Q: What does DFT-r2SCAN give for P$_{\mathrm{Se}}$ (3-fold site) in V$_{2}$Se$_{3}$ (P2$_{1}$/m, no. 11) (site fraction 1/18)?
A: The length of lattice vector a is 6.353 Å, the unit-cell edge length b is 3.353 Å, the length of lattice vector c is 8.830 Å, the average bond length at the dopant site (3 nearest neighbors) is 2.293 Å and the atomic volume change ΔΩ/Ω$_{0}$ is -1.186 %.

Task: estimate the r2SCAN+rVV10 result for V$_{\mathrm{Ag}}$ (q = 0) in CuAgNiCo$_{5}$ (P2, no. 3) (32-atom host supercell, chemical potentials taken from the elemental phases) (remark: doubtful: it includes the strain energy of another functional's geometry).
Answer: defect formation enthalpy ΔH$_{f}$ 0.73 eV

Q: What does MS1 give for PdCo (P-6m2, no. 187)?
A: The electronic DOS in a window of about ±0.4 eV centered on the Fermi energy is 0.692 states/eV per atom, the electron spin polarization in an energy window around E$_{F}$ is -46.28 % and the maximum local spin moment is 2.189 Bohr magnetons.
Measurements on Co0.5Pd0.5 (alloy, Fm-3m) find an ordered moment of 1.97 μB (for Co, magnetic diffuse neutron scattering).

Task: estimate the HSEsol result for the (110) facet of RhNb (Pmma, no. 51) (d$_{slab}$ = 6.5 Å).
Answer: electron work function 3.94 eV

Task: estimate the DFT-r2SCAN result for SnMgK$_{2}$Te$_{4}$ (I-42m, no. 121).
Answer: calculated band gap 1.28 eV

Task: estimate the EAM (force field) result for Pt7Ag4 (C2/m).
Answer: bulk modulus B 201 GPa

Q: What does optB88-vdW give for AlMo$_{2}$Ti$_{3}$ (P4/mmm, no. 123)?
A: The electronic DOS in a window of about ±0.2 eV centered on the Fermi energy is 1.008 states/eV per atom.

Q: What does DFT-PBEsol give for RhYMg (P-62m, no. 189) (remark: without LO-TO splitting)?
A: The highest phonon wavenumber at q = 0 (without LO–TO splitting) is 311 cm⁻¹.